First-principles data

| crystal | space group | system | functional | remark | result | observed |
|---|---|---|---|---|---|---|
| CsKRb3F5 | Cm | - | GGA-PBEsol | - | highest Γ-point phonon frequency of the simulation cell 235.1 cm-1; ΔE_mix vs. C2/m CsRb4F5 and C2/m CsK4F5 2.083 meV per atom | - |
| Al1 Ga1 S1 Se1 Te1 | P1 | - | GGA-PBEsol | - | highest Γ-point phonon frequency of the simulation cell 465.7 cm-1; ΔE_mix vs. Cm GaAlS2Se and Cm GaAlTe2Se 9.709 meV per atom | - |
| Al2 Co1 | Fm-3m | - | r²SCAN | - | highest Γ-point phonon frequency of the simulation cell 340.1 cm-1; νH 0.315; isotropic aggregate VP 6.832 km/s; polycrystalline shear wave velocity 3.548 km/s; Debye temperature derived from elastic moduli 482.7 K | - |
| Ca1 Ge1 Mg1 | P4/nmm | - | r²SCAN | - | highest Γ-point phonon frequency of the simulation cell 308.5 cm-1 | - |
| Br2 Cl3 Cs2 I1 Th1 | Fmm2 | - | MACE-MPA-0 (machine-learned potential) | - | highest Γ-point phonon frequency of the simulation cell 264.5 cm-1 | - |
| Mg1 O4 Sc2 | Fd-3m | - | GGA-PBEsol | - | highest Γ-point phonon frequency of the simulation cell 619.3 cm-1 | - |
| ZnAlGaO4 | Imma | - | r²SCAN | - | highest Γ-point phonon frequency of the simulation cell 741.6 cm-1; ΔE_mix vs. Fd-3m ZnGa2O4 and Fd-3m ZnAl2O4 7.420 meV per atom | - |
| PdCuSn4 | P4/mmm | - | MACE-MPA-0 (machine-learned potential) | - | highest Γ-point phonon frequency of the simulation cell 138.1 cm-1 | - |
| MgCl2 (magnesium chloride) | I-42d | - | GGA-PBEsol | - | highest Γ-point phonon frequency of the simulation cell 373.4 cm-1 | - |
| In2AsP | P4/mmm | - | PET-OMAD-S (machine-learned potential) | - | highest Γ-point phonon frequency of the simulation cell 218.6 cm-1; ΔE_mix vs. Fm-3m InP and Fm-3m InAs 14.43 meV per atom | - |
| WSeS | P-6m2 | 2 + 2 superlattice | rVV10 | - | highest Γ-point phonon frequency of the simulation cell 403.4 cm-1 | - |
| Cl1 F5 Ti1 Zr1 | I4mm | - | SevenNet-l3i5 (machine-learned potential) | not the ground state | highest Γ-point phonon frequency of the simulation cell 455.7 cm-1 | - |
| Hf1 S4 Ti1 | P2/m | - | HSE06+D3 | - | highest Γ-point phonon frequency of the simulation cell 385.5 cm-1 | - |
| Pb2 S1 Se1 Sn2 Te2 | Cm | - | PET-OMAD-S (machine-learned potential) | - | highest Γ-point phonon frequency of the simulation cell 158.9 cm-1; ΔE_mix vs. Cm Pb2Sn2S3Se and Cm Pb2Sn2Te3Se 16.88 meV per atom | - |
| Ir2 Sc1 Zr1 | C2/m | - | PET-MAD-S 1.6 (machine-learned potential) | - | highest Γ-point phonon frequency of the simulation cell 253.9 cm-1 | - |
| cubic antiperovskite Sr3GeO | - | - | LDA | - | highest Γ-point phonon frequency of the simulation cell 374.2 cm-1 | - |
| As2 S1 Se2 | C2/m | - | rev-vdW-DF2 | - | highest Γ-point phonon frequency of the simulation cell 258.3 cm-1 | - |
| Mg2Ge4Te3Se3 | Cm | - | GGA-PBEsol | - | highest Γ-point phonon frequency of the simulation cell 251.2 cm-1 | - |
| HgS (mercury sulfide) | P42/mnm | - | r²SCAN | - | highest Γ-point phonon frequency of the simulation cell 291.9 cm-1 | - |
| LiAgAl2Te2Se2 | C2 | - | HSE | - | highest Γ-point phonon frequency of the simulation cell 391.7 cm-1; ΔE_mix vs. I-42m LiAgAl2Se4 and I-42m LiAgAl2Te4 7.546 meV per atom | - |
| A15 Nb3Ir | - | - | GGA-PBEsol | - | highest Γ-point phonon frequency of the simulation cell 294.9 cm-1; νH 0.303; isotropic aggregate VP 5.740 km/s; polycrystalline shear wave velocity 3.051 km/s; Debye temperature derived from elastic moduli 397.3 K | Debye temperature 409 K (polycrystal, calorimetric, low-temperature specific heat) |
| Br4 Cs1 Mg1 Rb1 | I4mm | - | r²SCAN | - | highest Γ-point phonon frequency of the simulation cell 213.1 cm-1 | - |
| SrBrI | P4/nmm | - | r²SCAN | - | highest Γ-point phonon frequency of the simulation cell 153.6 cm-1 | - |
| TiSnO4 | I41md | - | LDA | - | highest Γ-point phonon frequency of the simulation cell 780.9 cm-1; ΔE_mix vs. P42/mnm SnO2 and P42/mnm TiO2 48.76 meV per atom | - |
| SrCaSnO4 | Pmc21 | - | r²SCAN+D3(BJ)-ATM | - | highest Γ-point phonon frequency of the simulation cell 615.1 cm-1; ΔE_mix vs. Pbam Ca2SnO4 and Pbam Sr2SnO4 9.585 meV per atom | - |
| Al1 Fe2 | I4/mmm | - | PET-OMat-S (machine-learned potential) | - | highest Γ-point phonon frequency of the simulation cell 329.8 cm-1 | - |
| In5 Ni4 Sn3 | P-43m | - | GGA-PBEsol | - | highest Γ-point phonon frequency of the simulation cell 199.9 cm-1; νH 0.304; isotropic aggregate VP 4.295 km/s; polycrystalline shear wave velocity 2.278 km/s; Debye temperature derived from elastic moduli 283.0 K | - |
| Al1 As2 In3 Sb2 | Pmm2 | - | HSE | - | highest Γ-point phonon frequency of the simulation cell 325.6 cm-1; ΔE_mix vs. Pmm2 In3AlAs4 and Pmm2 In3AlSb4 25.33 meV per atom | - |
| Cd1 Mg2 S3 | Cc | - | CHGNet 0.3.0 (machine-learned potential) | - | highest Γ-point phonon frequency of the simulation cell 255.7 cm-1; ΔE_mix vs. F-43m CdS and F-43m MgS 6.992 meV per atom | - |
| TiO2 (titanium dioxide) | Pa-3 | on the lattice of GeO2 | r²SCAN | - | highest Γ-point phonon frequency of the simulation cell 789.4 cm-1 | - |
| SrCaAuSb | I-4m2 | - | GGA-PBEsol | - | highest Γ-point phonon frequency of the simulation cell 189.3 cm-1; ΔE_mix vs. Fm-3m Sr2AuSb and Fm-3m Ca2AuSb 13.45 meV per atom | - |
| Bi2 Ca1 O4 | C2/m | - | r²SCAN+D3(BJ) | - | highest Γ-point phonon frequency of the simulation cell 683.6 cm-1 | - |